Benchmark for C4H5O3F3 (C2)

Volume. Calculations give 9.48 Å³/atom with r2SCAN+rVV10. Experiment gives 10.18 Å³/atom (100 K, diffraction).